First-principles data

formula & symmetry & system & theory & remark & highest-frequency Γ mode without LO–TO splitting [1/cm] & observed \\
\hline
Ba2CdWO6 & I4/m & at 6 GPa & SevenNet-l3i5 (machine-learned potential) & without LO-TO splitting & 809 & Ba2CdWO6 (Fm-3m) at ambient pressure: highest zone-centre phonon 845 cm⁻¹ (powder, Raman) \\
trigonal HfSeTe & P3m1 & under uniaxial strain of +2.4% in the [11-20] direction & rVV10 & without LO-TO splitting & 196 & - \\
hexagonal PPdY & P63/mmc & +1% biaxial strain parallel to (0001) & r2SCAN & without LO-TO splitting & 296 & - \\
MoPd3 & P63/mmc & - & PBEsol & without LO-TO splitting & 236 & - \\
LiAg3 & Pm-3m & - & PET-MAD-S 1.6 (machine-learned potential) & without LO-TO splitting & 301 & - \\
Sn2STe & R-3m & - & r2SCAN & without LO-TO splitting & 211 & - \\
hexagonal MoP5Ta2Ti2 & P-6m2 & - & PET-OMat-S (machine-learned potential) & without LO-TO splitting & 418 & - \\
monoclinic Br2I2Sn & C2/c & under 4.5 GPa pressure & LDA & without LO-TO splitting & 256 & - \\
tetragonal HfO8PbZr2 & I-42m & under 5 GPa pressure & r2SCAN & without LO-TO splitting & 698 & - \\
tetragonal Cu2IrTi & P4/mmm & - & PET-OMat-S (machine-learned potential) & without LO-TO splitting & 255 & - \\
trigonal BiGaO6W & P312 & - & PBEsol & without LO-TO splitting & 777 & - \\
monoclinic BiLi2SbSe4 & P2/m & - & PBEsol & without LO-TO splitting & 239 & - \\
trigonal MgPb2Se3 & P-3m1 & - & HSE06 & without LO-TO splitting & 231 & - \\
cubic BaGaH5 & F-43m & - & PET-OMAD-S+D3(BJ) (machine-learned potential) & without LO-TO splitting & 1791 & - \\
Au2CdSiSe2Te2 & C2 & - & SevenNet-0+D3(BJ) (machine-learned potential) & without LO-TO splitting & 385 & - \\
orthorhombic GaLiSSe & I212121 & - & SevenNet-0 (machine-learned potential) & without LO-TO splitting & 296 & - \\
tetragonal AsBaMn & P4/nmm & - & r2SCAN & doubtful: it relaxed to a cell whose proportions differ from the given one's by over 8%; without LO-TO splitting & 205 & - \\
rhombohedral Al3CoTa2 & R-3m & - & WC & without LO-TO splitting & 563 & - \\
cubic ordered Mg0.25Cd0.75O & P-43m & - & PET-OMAD-S (machine-learned potential) & without LO-TO splitting & 493 & - \\
Zr5Co & P4/mmm & - & PBEsol & without LO-TO splitting & 208 & - \\
rhombohedral BaLa2O6Sn & R3 & using the SrLa2SnO6 cell parameters & r2SCAN & without LO-TO splitting & 620 & - \\
monoclinic HgOSeY & C2 & - & MACE-MPA-0 (machine-learned potential) & doubtful; without LO-TO splitting & 497 & - \\
Ti2PdSb3 & P-4m2 & on the lattice of Hf2PdSb3 & HSE06 & without LO-TO splitting & 188 & - \\
trigonal AsCdSb & P3m1 & - & PET-OMAD-S (machine-learned potential) & without LO-TO splitting & 158 & - \\
CdZn4S3Se2 & R3m & - & r2SCAN & without LO-TO splitting & 332 & - \\
BiSBr & P3m1 & - & rev-vdW-DF2 & without LO-TO splitting & 250 & BiSBr (Pnma): highest zone-centre phonon 287 cm⁻¹ (at room temperature, by Raman spectroscopy, on crystals) \\
In3Al4P4As3 & R3m & at 2 GPa & PBEsol & without LO-TO splitting & 456 & - \\
tetragonal Pb4Se2Te3Zn & I-4m2 & - & PBEsol & without LO-TO splitting & 161 & - \\
orthorhombic Ca2Sb2Sn & Immm & - & r2SCAN & without LO-TO splitting & 189 & - \\
rhombohedral ordered In0.625Ga0.375As & R3m & - & PBEsol & without LO-TO splitting & 254 & - \\
Sb3Se2 & R-3m & -3.6% biaxial strain in the (0001) plane & r2SCAN & without LO-TO splitting & 208 & - \\
Sc2Se3 & P21/m & - & PBEsol & without LO-TO splitting & 308 & - \\